Computed values

PBE+D3(BJ) predicts that beta-silicon nitride has a computed smallest direct gap of 4.513 eV. In experiments on Si3N4 (cubic spinel, Fd-3m), the band gap is 4.8 eV (powder, soft X-ray absorption and emission spectroscopy).